Computed values

Calculations on monoclinic InGa3P3Sb (Pm, #6) ([010]–[100] shear strain: +6.75%) with BEEF-vdW (remark: without LO-TO splitting) yield a highest-frequency Γ mode without LO–TO splitting of 325 cm⁻¹.

Calculations on hexagonal disodium peroxide (P63/mmc, #194) with DFT (r2SCAN) (remark: without LO-TO splitting) yield a highest-frequency Γ mode without LO–TO splitting of 783 cm⁻¹. Measurements on NaO (P-62m) find a highest zone-centre phonon of 793 cm⁻¹ (powder, Raman spectroscopy).

Calculations on cubic gallium orthotantalate (F-43m, #216) with r2SCAN+D3(BJ) (remark: without LO-TO splitting) yield a highest-frequency Γ mode without LO–TO splitting of 1063 cm⁻¹.

Calculations on monoclinic ClI (P21/c, #14) with rVV10 (remark: without LO-TO splitting) yield a highest-frequency Γ mode without LO–TO splitting of 276 cm⁻¹.

With DFT (r2SCAN), we obtain for β-BaHfP2O8 ((0001)-plane biaxial strain: +1.5%, cell clamped out of plane) (remark: without LO-TO splitting) a highest-frequency Γ mode without LO–TO splitting of 1196 cm⁻¹.

With hybrid DFT (HSE06), we obtain for tetragonal SrSnN2 (I-42d, #122) (fixed CaSnN2 cell) (remark: without LO-TO splitting) a highest-frequency Γ mode without LO–TO splitting of 769 cm⁻¹.

Calculations on AuInTe2 (P1) with PET-OMAD-S (machine-learned potential) (remark: without LO-TO splitting) yield a highest-frequency Γ mode without LO–TO splitting of 183 cm⁻¹.

With DFT (PBEsol), we obtain for cubic ScRhSe (F-43m, #216) (remark: without LO-TO splitting) a highest-frequency Γ mode without LO–TO splitting of 236 cm⁻¹.

Calculations on trigonal Lu2O2Te (P-3m1, #164) with DFT (r2SCAN) (remark: without LO-TO splitting) yield a highest-frequency Γ mode without LO–TO splitting of 479 cm⁻¹.

Calculations on tetragonal Ba2ScAgO4 (P4/mmm, #123) with MACE-MPA-0 (machine-learned potential) (remark: without LO-TO splitting) yield a highest-frequency Γ mode without LO–TO splitting of 545 cm⁻¹.

Calculations on tetragonal SrCaO2 (I41/amd, #141) with optB88-vdW (remark: without LO-TO splitting) yield a highest-frequency Γ mode without LO–TO splitting of 355 cm⁻¹.

With Stillinger-Weber (force field), we obtain for orthorhombic Hg3S2Se (Cmc21, #36) (remark: without LO-TO splitting) a highest-frequency Γ mode without LO–TO splitting of 347 cm⁻¹.